{"formula": "GeSe", "sg": "R-3m", "case": "on the lattice of GeTe", "xc": "r2SCAN+rVV10", "calculated lowest direct bandgap [eV]": 0.562, "expt.": "unstrained GeSe (Pnma): smallest direct gap = 1.15 eV (single crystal, room-temperature absorption)"}